Q: What does HSE06 hybrid DFT give for InLuF4 in C2/c, No. 15?
A: The volume is 19.1 Å³ per atom.

Q: What does OFR2 give for ZrW2N3 in R32?
A: The volume is 10.7 Å³ per atom.

Task: estimate the SOGGA result for GaTi4C2As in P-6m2, No. 187.
Answer: volume 13.0 Å³ per atom

Task: estimate the DFT (PBEsol) result for BeOsSi in I4mm.
Answer: volume 11.3 Å³ per atom

Task: estimate the r2SCAN meta-GGA result for Cd4Hg2S3Te2Se in Cm.
Answer: volume 29.2 Å³ per atom

Task: estimate the DFT (PBEsol) result for K2RbCsS2 in P4mm, No. 99.
Answer: volume 33.7 Å³ per atom

Q: What does optPBE-vdW give for Al10AgCu in C2/m, No. 12?
A: The volume is 16.4 Å³ per atom.

Q: What does PET-OMAD-S (machine-learned potential) give for Hg3MgTe4 in P-43m, No. 215?
A: The volume is 34.3 Å³ per atom.

Q: What does optB86b-vdW give for CuCo2Hf3 in P4/mmm, No. 123?
A: The volume is 15.7 Å³ per atom.

Q: What does PET-OMat-S (machine-learned potential) give for InGaAsBi in P-4m2, No. 115?
A: The volume is 31.6 Å³ per atom.

Task: estimate the PBEsol0 result for Ni2GeO4 in Fd-3m, No. 227.
Answer: volume 9.7 Å³ per atom

Q: What does DFT (PBEsol) give for Ag4Al in Cmmm?
A: The volume is 17.8 Å³ per atom.

Task: estimate the DFT (PBEsol) result for Sn2AgAu2 in P-3m1, No. 164.
Answer: volume 21.9 Å³ per atom

Q: What does MACE-MPA-0+D3(BJ) (machine-learned potential) give for K2CuIrH6 in P-3m1 (+1% biaxial strain in the (0001) plane)?
A: The volume is 13.5 Å³ per atom.

Q: What does DFT (PBEsol) give for Li2Cd2PBi in R3m?
A: The volume is 22.2 Å³ per atom.

Task: estimate the DFT-LDA result for WRuN in Imma, No. 74.
Answer: volume 11.4 Å³ per atom

Task: estimate the N12 result for Mg3AsCl3 in Pm-3m, No. 221.
Answer: volume 20.4 Å³ per atom

Q: What does r2SCAN meta-GGA give for AlGaNP in P3m1, No. 156 (ε_[11-20] = -2.25%, uniaxial)?
A: The volume is 15.0 Å³ per atom.

Task: estimate the AM05 result for MgIrAgIn in F-43m.
Answer: volume 16.8 Å³ per atom

Q: What does DFT (PBEsol) give for CsSr2Nb3O10 in P4/mmm?
A: The volume is 14.8 Å³ per atom.
In experiments on it, the volume is 14.71 Å³/atom (diffraction).

Task: estimate the DFT (PBEsol) result for Ag2NaCsTe2 in P-3m1, No. 164.
Answer: volume 29.8 Å³ per atom

Q: What does MACE-MPA-0 (machine-learned potential) give for Pd3Se2 in R32?
A: The volume is 19.4 Å³ per atom.

Q: What does r2SCAN meta-GGA give for Ta5Ge in Cmmm, No. 65?
A: The volume is 17.5 Å³ per atom.

Task: estimate the r2SCAN meta-GGA result for Au3Hf2Mg in P4/mmm, No. 123 (under 7.5 GPa pressure).
Answer: volume 17.6 Å³ per atom